Computed values

| crystal | space group | system | lab value | theory | remark | result |
|---|---|---|---|---|---|---|
| K2CdBr2Cl2 | C2/m | - | - | DFT-PBEsol | doubtful | hole conductivity effective mass (directional harmonic mean) 1.321 m_e |
| monoclinic In2Sc3P4N | Cm | - | - | DFT-HSE06 | - | density of states within about 0.4 eV of the Fermi energy 0.120 states/eV per atom |
| triclinic NbS2IBr | P-1 | - | - | HSE06+D3 | - | calculated E_g^dir 2.399 eV |
| RbKAu2Se2 | P-3m1 | - | - | DFT (LDA) | - | E_f -0.64 eV/atom |
| rhombohedral SrCdSn2O6 | R3 | - | - | DFT-PBEsol | - | transverse sound velocity v_t of the polycrystalline aggregate 2.690 km s⁻¹; Debye temperature from elastic wave velocities 375.0 K |
| rhombohedral Pb2MgN6C6O6 | R-3 | - | - | MACE-MPA-0 (machine-learned potential) | - | c44 6.74 GPa; ν_VRH 0.366 |
| monoclinic Y3Zn2CdIn6 | C2/m | uniaxial [010] strain of +2% | - | DFT-HSE06 | without LO-TO splitting | highest optical phonon frequency at Γ 184 1/cm |
| tetragonal ordered AlAs0.4Sb0.6 | I-4m2 | (001) biaxial strain, ε = +2% | - | r2SCANh | - | calculated E_g^dir 1.455 eV |
| monoclinic ZnInGaHfN4 | Pm | - | - | DFT-PBEsol | - | volume 13.4 Å^3/atom |
| rhombohedral LaCuPdIn | R3m | in the LaPtPdIn lattice | - | DFT-HSE06 | - | calculated E_g 0.00 eV |
| Cd2YAsO6 | R3 | - | - | M05-2X | - | calculated E_g 7.05 eV |
| LiRuAs | P-62m | - | - | DFT-PBEsol | - | B_0 126 GPa |
| 3R-silver aluminum oxide | - | - | - | DFT-r2SCAN | - | E_f -2.18 eV/atom |
| orthorhombic Cu2SiS3 | Cmc2_1 | - | - | SevenNet-l3i5 (machine-learned potential) | - | volume 17.8 Å^3/atom |
| cubic Ba2AuBi | Fm-3m | - | - | SCAN | - | volume 35.7 Å^3/atom |
| Y3C | R-3c | - | - | PET-OMAD-S (machine-learned potential) | - | volume 24.0 Å^3/atom |
| L21 CrCo2Al | - | - | - | rSCAN | - | density of states within about 0.2 eV of the Fermi energy 0.652 states/eV per atom; Fermi-surface average of v_F 1.980 10⁵ m/s; electron spin polarization in an energy window around E_F 90.14 %; largest local spin magnetic moment μ_spin 1.659 μ_B |
| orthorhombic Sn3ZnSe4 | Amm2 | - | - | DFT-PBEsol | - | E_f -0.40 eV/atom |
| trigonal Ga2AlBSb4 | P3m1 | - | - | BLYP | - | volume 28.8 Å^3/atom |
| orthorhombic BiSbS3 | Pmn2_1 | - | - | PET-OMAD-S+D3(BJ) (machine-learned potential) | - | wavenumber of the lowest-lying optical phonon at the Brillouin zone centre (negative if imaginary) 32.41 1/cm |
| hexagonal BaCuP | P6_3/mmc | - | - | DFT-PBEsol | - | density of states within about 0.2 eV of the Fermi energy 0.191 states/eV per atom; basal-plane Drude plasma energy ħω_p 2.308 eV; c-axis unscreened plasma energy 1.413 eV; ρ_0λ averaged over transport directions 56.40 10⁻¹⁶ Ω m²; product of resistivity and electron mean free path in the ab plane 46.62 10⁻¹⁶ Ω m²; ρλ figure of merit for c-axis transport 97.11 10⁻¹⁶ Ω m² |
| orthorhombic MoO3 (molybdic oxide) | Pbcm | - | MoO3 (Pnma): formation enthalpy = -174 kcal/mol, or -1.89 eV/atom (298 K) | DFT-PBEsol | doubtful: two programs disagree under PBEsol | E_f -1.98 eV/atom |
| hexagonal Mo2Ga2C | P6_3/mmc | - | a = 3.031, c = 18.11 Å | DFT-r2SCAN | - | a 3.042 Å; c 18.00 Å; mass per unit volume 7.906 g/cm³; average nearest-neighbor distance ⟨d_NN⟩ 2.251 Å |
| cubic KCaCoH6 | F-43m | - | - | GW (G₀W₀@HSE06) | - | calculated E_g 4.50 eV |
| hexagonal LiVTe2 | P6_3/mmc | (0001) biaxial strain, ε = +2% | - | DFT-r2SCAN | - | strain energy E_s 6.271 meV per atom; average in-plane stress (tensile positive) 2.265 GPa |
| WMo4C5 | P-6m2 | - | - | MACE-MPA-0 (machine-learned potential) | - | c44 129.1 GPa; ν_VRH 0.313; polycrystalline longitudinal sound velocity 7.757 km s⁻¹; transverse sound velocity v_t of the polycrystalline aggregate 4.047 km s⁻¹; Debye temperature from elastic wave velocities 620.2 K |
| Ga5AlP4Sb2 | Pmm2 | - | - | MACE-MPA-0 (machine-learned potential) | - | volume 23.4 Å^3/atom |
| orthorhombic YScB4 | Pmmm | periodic 1/1 multilayer | - | DFT-PBEsol | - | B_0 184 GPa |
| cubic CaHe2HfF6 | Fm-3m | - | - | PET-MAD-S 1.6 (machine-learned potential) | without LO-TO splitting | highest optical phonon frequency at Γ 606 1/cm |
| triclinic CsRbHOCl | P1 | (001) biaxial strain, ε = +0.75% | - | DFT-r2SCAN | - | volume 27.7 Å^3/atom |
| orthorhombic In2Ga3P3Te2Se | Pmm2 | - | - | DFT-PBEsol | - | volume 25.2 Å^3/atom |
| rock-salt indium(III) arsenide | Fm-3m | uniaxial [110] strain of -4.5% | - | DFT-HSE06 | doubtful | strain energy E_s 11.25 meV per atom |